## Ta2Co2NiSi [No. 63]
r2SCAN results
largest atomic magnetic moment: 0.19 μ_B
saturation magnetization: 0.12 T
absolute spin polarisation at the Fermi level: 11 %
E(lowest non-FM order) − E(FM): 1 meV per magnetic atom

## TaO(PO4) [No. 85]
r2SCAN results
magnetization M: 0.00 μB per atom

## AgTaWO6 [R3]
r2SCAN results
E_form: -2.25 eV/atom

## Zr3Os4Si2 [No. 189]
PBE results
E_form: -0.62 eV/atom

## PbSnMo2S6 [P2]
r²SCAN+rVV10 results
calculated band-gap energy: 0.24 eV

## CdI2-type FeCl2
r²SCAN+rVV10 results
V/N: 21.1 Å³/atom
measured: FeCl2 (R-3m): volume = 21.91 Å³/atom (diffraction)

## NiV2S4 [Fd-3m]
r2SCAN results
calculated band-gap energy: 0.00 eV

## CeAl2C2 [No. 164]
r2SCAN results
density: 5.42 g cm⁻³
energy above the convex hull of competing phases: -20 meV atom⁻¹
E_coh per atom: 5.67 eV/atom
density of states at the Fermi level: 0.43 per eV per atom